Computed values

Crystal & Symmetry & Case & experiment & Functional & Remark & Cell volume per atom [Å³/atom] \\
\hline
Ni$_3$CoSi$_8$ & Cmmm & - & - & GGA-PBE & - & 13.2 \\
Ga$_3$InO$_6$ & R3 & under biaxial strain of -2.4% in the (0001) plane & - & PET-OMAD-S (machine-learned potential) & - & 10.1 \\
Al$_3$ScMg$_2$O$_8$ & R$\bar{3}$m & - & - & rigid-ion Morse (force field) & - & 10.1 \\
CuBiS2 & Pnma & -1.5% uniaxial strain along [100] & unstrained CuBiS2 (Pnma): volume = 21.81 Å³/atom (diffraction) & PET-OMAD-S (machine-learned potential) & - & 21.0 \\
NbTaCN & P4/mmm & under biaxial strain of +2.4% in the (100) plane & - & PET-MAD-S 1.6 (machine-learned potential) & - & 11.3 \\
Co2Rh & I4/mcm & - & - & PET-OMat-S (machine-learned potential) & - & 13.3 \\
Ti$_2$TaBa$_3$O$_9$ & P4/mmm & [110] axis strained uniaxially by -3% & - & GGA-PBE & - & 13.4 \\
β-Ge3N4 & P63/m & started as P63 & - & GGA-PBEsol & - & 12.6 \\
AlScAs$_2$ & P4/mmm & - & - & WC & - & 19.4 \\
Ni$_2$Co$_2$GeSi$_3$ & Pm & - & - & GGA-PBE & - & 12.4 \\
Co$_6$NbTi & P4/mmm & - & - & r²SCAN & - & 11.4 \\
TiZrHf$_2$N$_4$ & R3m & [11$\bar{2}$0] axis strained uniaxially by +1.5% & - & GGA-PBEsol & - & 11.1 \\
Zr$_3$N$_2$O$_3$ & Cmcm & under biaxial strain of +2.4% in the (001) plane & - & GGA-PBE & - & 15.0 \\
LiSbVO$_4$ & P4$_3$22 & - & - & PBE+U & - & 13.1 \\
VHfO$_4$ & P4/mmm & - & - & GGA-PBEsol & - & 9.6 \\
MgSnO$_2$ & P4mm & external pressure of 2 GPa & - & PET-OMAD-S+D3(BJ) (machine-learned potential) & - & 14.9 \\
γ-Si3N4 & Fd-3m & - & Si3N4 (P63/m): volume = 10.40 Å³/atom (295 K, diffraction) & DFT-LDA & - & 8.1 \\
InAl$_7$N$_8$ & Cmmm & - & - & GGA-PBE & - & 9.1 \\
GeSi$_3$ & R3m & under biaxial strain of +2% in the (0001) plane & - & PET-OMat-S (machine-learned potential) & - & 21.8 \\
Pb$_3$Sb & Pmmm & - & - & PET-OMat-S (machine-learned potential) & doubtful: it relaxed to a cell whose proportions differ from the given one's by over 8% & 31.0 \\
Cs$_4$Si$_3$Se$_3$ & Fmm2 & - & - & r²SCAN & - & 38.3 \\
wurtzite gallium(III) antimonide & P6$_3$mc & - & - & WC & - & 29.0 \\
Hg$_2$MnS$_3$ & I$\bar{4}$m2 & - & - & MACE-MPA-0 (machine-learned potential) & - & 25.1 \\
Li$_2$SeO & P6$_3$mc & - & - & DFT-LDA & - & 12.5 \\
NbTaO$_4$ & P2$_1$/c & under biaxial strain of +3.6% in the (100) plane & - & r²SCAN & - & 12.2 \\
HgCu$_2$SiSe$_4$ & I$\bar{4}$ & external pressure of 2 GPa & - & PBE+D3 & - & 22.4 \\
InLiOTe & Pmm2 & - & - & GGA-PBE & - & 22.1 \\
TaSi5C6 & P3m1 & - & - & PET-OMat-S (machine-learned potential) & - & 11.1 \\
MoWSe$_4$ & P$\bar{6}$m2 & under biaxial strain of -1.2% in the (0001) plane & - & rev-vdW-DF2 & - & 20.6 \\
AlBiYN$_3$ & Imm2 & external pressure of 4 GPa & - & GGA-PBE & - & 13.4 \\
titanium monosilicide & Cmmm & under biaxial strain of +1% in the (100) plane & - & GGA-PBE & - & 14.8 \\
SnGeS2 & P4/mmm & - & - & vdW-DF-C09 & - & 22.2 \\